crystal	symmetry	case	experiment	theory	V/N [Å^3/atom]
orthorhombic BaIr$_{2}$In$_{5}$	Immm, #71	-	-	MACE-MPA-0 (machine-learned potential)	25
orthorhombic C$_{26}$H$_{18}$N$_{4}$Ni	Cmc2$_{1}$, #36	P = 1.5 GPa	C26H18N4Ni (Cmc21) at ambient pressure: volume 9.38 Å³/atom (150 K, diffraction)	LDA	8
RuFeNi4 intermetallic	Pmmm	-	-	MACE-MPA-0 (machine-learned potential)	12
orthorhombic Ru$_{6}$Sn$_{5}$P	Immm, #71	-	-	GGA-PBEsol	16